According to derived from AMSET without the carriers' screening of phonons (r²SCAN's bands fitted to HSE06's, with spin-orbit coupling), and from the phonons' Boltzmann equation (r²SCAN+rVV10), BiTaO4 in Pnna has a peak p-type ZT at 600 K with the lattice thermal conductivity scaled from 300 K of 0.124. At the r2SCAN level, CaMgAu in Pnma shows an incompressibility of 54 GPa. According to r²SCAN+rVV10, Rb2MgTe2 in Ibam has a lattice thermal conductivity along the a axis at room temperature from the Boltzmann transport equation with r2SCAN of 0.65 W/(m·K), a b-axis κ_l at room temperature obtained by solving the BTE with the r²SCAN functional of 0.54 W/(m·K), a lattice thermal conductivity along the c axis at room temperature (BTE, r2SCAN) of 1.17 W/(m·K), a thermal-conductivity-weighted median phonon mean free path at room temperature from r2SCAN BTE calculations of 12.3 nm, an isotopically pure average lattice thermal conductivity at room temperature (r2SCAN, BTE) of 0.80 W/(m·K) and a τ_4ph⁻¹/τ_tot⁻¹ for heat-carrying modes (r2SCAN-BTE, T = 300 K) of 14.0 %. According to r2SCAN, the (21-30) surface of IrAl3 in P63/mmc has a surface energy of 1.38 J m⁻². According to HSE06 with spin-orbit coupling where it matters, averaged at 300 K, over all directions, chalcopyrite silver aluminum telluride has a HSE06 mean hole effective mass m_h* of 0.53 m₀. According to r2SCAN, orthorhombic ZrTiSi2 in Pmn2_1, orthorhombic has an average volume per atom of 16.2 Å³/atom. According to rev-vdW-DF2, Ca2N in R-3m has a formation energy from the elements of -0.90 eV/atom. At the r²SCAN, from the optical spectrum level, 1T-platinum diselenide shows a free-carrier plasma energy of 1.97 eV. As measured, it has a plasma energy of 1.09 eV (in the basal plane, 10 K, Drude-Lorentz fit to infrared conductivity). At the r²SCAN+rVV10, without spin-orbit coupling, over all directions level, orthorhombic AuAsS in Pca2_1, orthorhombic shows an average electron effective mass of 0.40 m₀. At the PBEsol level, a (110)-oriented surface of orthorhombic WPd2 in Immm, orthorhombic shows a WF of 5.13 eV. At the HSE06 level, Ca2ZnTe2S in Cmc21 shows a calculated E_g^dir of 2.76 eV, a calculated density of 4.10 g/cm^3 and an energy relative to the most stable decomposition products of 114 meV/atom. According to r²SCAN+rVV10, RbPb2Sn2 in I4/mmm has an incompressibility of 32 GPa.